Simulation summary

When HfMo3O6 in R-3 is calculated with r2SCAN meta-GGA, the theoretical band gap E_g is 0.4 eV.
When Tb2O3 in C2/c is calculated with r2SCAN meta-GGA (remark: 4f levels left out), the theoretical band gap E_g is 3.8 eV. In the lab, Tb2O3 (Ia-3) shows a band gap of 3.8 eV (optical edge).
We ran HSE06 hybrid DFT on RhSbS3 in R-3, no. 148 and found that its theoretical band gap E_g is 0.8 eV.
When YAl3O6 in C2/c, no. 15 is calculated with HSE06 hybrid DFT, the theoretical band gap E_g is 6.2 eV.
We ran HSE06 hybrid DFT on Ag2RhF6 in P42/mnm, no. 136 and found that its theoretical band gap E_g is 0.9 eV.
When GdIrO3 in P21/c, no. 14 is calculated with r2SCAN meta-GGA, the theoretical band gap E_g is 2.1 eV.
We ran r2SCAN meta-GGA on GaNbO3 in Pc and found that its theoretical band gap E_g is 0.6 eV.
We ran HSE06 hybrid DFT on Be4Mn2B2O11 in Cc, no. 9 and found that its theoretical band gap E_g is 2.9 eV.